| Compound | Symmetry | measured | Method | Remark | Result |
|---|---|---|---|---|---|
| WOF3 | C2/m | - | HSE | - | calculated direct gap E_g^dir 0.72 eV |
| Na6U2Mo4O21 | P-1 | - | HSE | - | calculated direct gap E_g^dir 4.09 eV; calculated band gap including spin-orbit coupling 3.75 eV; calculated direct band gap with SOC 3.76 eV |
| CdGaPS | R3m | - | GW (G0W0@r²SCAN) | - | calculated direct gap E_g^dir 2.29 eV; Z_VBM 0.77; CBM quasiparticle weight Z 0.80; calculated band gap including spin-orbit coupling 2.26 eV; calculated direct band gap with SOC 2.26 eV |
| Ca2SiTe4 | Pnma | - | r²SCAN+rVV10 | - | calculated direct gap E_g^dir 1.74 eV; calculated band gap including spin-orbit coupling 1.46 eV |
| LiGdP4O12 | C2/c | - | HSE | - | calculated direct gap E_g^dir 8.10 eV |
| K3MoO(SH)S3 | Pmn21 | - | HSE | - | calculated direct gap E_g^dir 2.79 eV; calculated band gap including spin-orbit coupling 2.79 eV |
| zincalstibite (Zn2AlSb(OH)12) | - | - | HSE | - | calculated direct gap E_g^dir 5.25 eV; calculated band gap including spin-orbit coupling 4.80 eV; calculated direct band gap with SOC 5.25 eV |
| K4PuO5 | P-1 | - | HSE | - | calculated direct gap E_g^dir 2.37 eV |
| NaPuVF6 | P-31c | - | HSE | - | calculated direct gap E_g^dir 2.73 eV |
| Sr3CoRu2O9 | P-3m1 | - | HSE | - | calculated direct gap E_g^dir 1.83 eV |
| PbZrO3 | Imma | - | HSE | - | calculated direct gap E_g^dir 3.29 eV; calculated band gap including spin-orbit coupling 2.82 eV; calculated direct band gap with SOC 2.98 eV |
| CsTlCaCl6 | P312 | - | HSE | - | calculated direct gap E_g^dir 3.80 eV; calculated band gap including spin-orbit coupling 3.79 eV; calculated direct band gap with SOC 3.79 eV |
| Bi4Si3O12 | I-43d | optical gap = 4.35 eV (single crystal, transmission cut-off wavelength) | HSE | - | calculated direct gap E_g^dir 5.40 eV; calculated band gap including spin-orbit coupling 4.73 eV; calculated direct band gap with SOC 4.79 eV |
| Sr3AsP2 | P-62m | - | r²SCAN+rVV10 | - | calculated direct gap E_g^dir 1.35 eV |
| CaCr6S8 | R-3 | - | HSE | - | calculated direct gap E_g^dir 0.70 eV |
| BaSrAsBr | R3m | - | HSE | - | calculated direct gap E_g^dir 2.00 eV; calculated band gap including spin-orbit coupling 1.85 eV |
| C2H3K2O5P | P21/c | - | HSE | - | calculated direct gap E_g^dir 7.02 eV; calculated band gap including spin-orbit coupling 7.01 eV |
| Mn(HF2)F3 | C2/c | - | HSE | - | calculated direct gap E_g^dir 3.19 eV |
| RaGaSnH | P3m1 | - | HSE | - | calculated direct gap E_g^dir 0.69 eV; calculated band gap including spin-orbit coupling 0.54 eV; calculated direct band gap with SOC 0.54 eV |
| PrSeF | P4/nmm | - | HSE | 4f levels left out | calculated direct gap E_g^dir 1.76 eV |
| Ag2CuSbS4 | I-42m | - | HSE | - | calculated direct gap E_g^dir 0.69 eV; calculated band gap including spin-orbit coupling 0.68 eV; calculated direct band gap with SOC 0.68 eV |
| C12H8N6O2S | C2/c | - | HSE | - | calculated direct gap E_g^dir 3.89 eV; calculated band gap including spin-orbit coupling 3.87 eV |
| LiTlZnSe2 | C2/m | - | HSE | - | calculated direct gap E_g^dir 2.26 eV; calculated band gap including spin-orbit coupling 2.00 eV; calculated direct band gap with SOC 2.12 eV |
| CaFe5O7 | Cmcm | - | HSE | - | calculated direct gap E_g^dir 1.72 eV |
| Li4CoAlO6 | C2 | - | r²SCAN+U | - | calculated direct gap E_g^dir 1.06 eV |
| NaLi2Cu2O4 | C2/m | - | HSE | - | calculated direct gap E_g^dir 1.89 eV |
| Cs2SiTe2Se | C2/m | - | HSE | - | calculated direct gap E_g^dir 2.53 eV; calculated band gap including spin-orbit coupling 2.41 eV; calculated direct band gap with SOC 2.41 eV |
| double perovskite La2MgZrO6 | - | - | r²SCAN | - | calculated direct gap E_g^dir 4.81 eV |
| LaAg(CO3)2 | C2/c | - | HSE | - | calculated direct gap E_g^dir 4.99 eV; calculated band gap including spin-orbit coupling 4.92 eV |
| Mg4NiO4(OH)2 | P-3m1 | - | HSE | - | calculated direct gap E_g^dir 5.13 eV |
| Bi4(P2Se6)3 | P21/c | - | HSE | - | calculated direct gap E_g^dir 1.94 eV; calculated band gap including spin-orbit coupling 1.54 eV; calculated direct band gap with SOC 1.54 eV |
| BaMoON2 | C2221 | - | r²SCAN | - | calculated direct gap E_g^dir 1.22 eV |